K2ClBr (R-3m), -1% biaxial strain in the (0001) plane / MACE-MPA-0+D3(BJ) (machine-learned potential) / lowest optical phonon at the zone centre (negative if imaginary) 84.61 cm⁻¹
tungsten dioxide (R3m) / rev-vdW-DF2 / shear modulus (Hill average) 62.88 GPa / Young's modulus (Hill average) 158.2 GPa / elastic constant C11 528.0 GPa / elastic constant C12 174.7 GPa / elastic constant C13 13.04 GPa
TaWN2 (P-6), on the lattice of TaTiN2 / DFT (PBE) / calculated band gap 0.00 eV
TaBGe2 (R3m) / DFT (LDA) / density of states within about 0.2 eV of the Fermi level 0.773 states/eV per atom / mean Fermi velocity 5.120 10⁵ m/s
Ta5N6 (P63/mcm), -1% biaxial strain in the (0001) plane / PET-MAD-S 1.6 (machine-learned potential) / volume 10.9 Å³ per atom [measured: unstrained Ta5N6 (P63/mcm): volume = 10.92 Å³/atom (diffraction)]
NaSn3 (Pm-3m) / DFT (PBE) (remark: doubtful) / mean Fermi velocity 7.112 10⁵ m/s
niobium arsenide (I41md) / PET-OMAD-S (machine-learned potential) / lowest optical phonon at the zone centre (negative if imaginary) 139.0 cm⁻¹
NaBiF4 (R-3m) / rev-vdW-DF2 (remark: doubtful) / mean electron effective mass 1.38 electron masses
CrNaTeS4 (P2/m), under uniaxial strain of -4.5% in the [010] direction, other dimensions fixed / SevenNet-0 (machine-learned potential) / energy relative to the unstrained cell 8.700 meV/atom / uniaxial stress, positive in tension -2.675 GPa
germanium selenide (Ibam) / rev-vdW-DF2 / density 5.171 g/cm³ / mean distance to the nearest neighbour 2.578 Å / lattice constant a 8.759 Å / lattice constant b 11.56 Å / lattice constant c 3.846 Å / shortest distance from Ge to another atom 2.578 Å [measured: GeSe (orthorhombic, Pnma): density = 5.6 g/cm³ (298 K)]
PbSnSi2Ge4 (Pm) / SevenNet-l3i5 (machine-learned potential) / volume 26.1 Å³ per atom
Ti2ZrTa2Si5 (R3m) / DFT (PBE) / density of states within about 0.2 eV of the Fermi level 0.574 states/eV per atom
Al3As2Sb (Cm) / PBE0@PBE / calculated smallest direct gap 2.392 eV
Si2CGe (P3m1), pressure: 12 GPa / DFT (r2SCAN) / density of states within about 0.2 eV of the Fermi level 0.178 states/eV per atom
AlGaNAs (P3m1) / DFT (PBEsol) / formation energy -0.31 eV per atom
Mo2W2SSe7 (Pm), (001) biaxial strain, ε = +3% / GFN1-xTB (tight binding) (remark: doubtful: it relaxed to a cell whose proportions differ from the given one's by over 8%) / calculated smallest direct gap 1.092 eV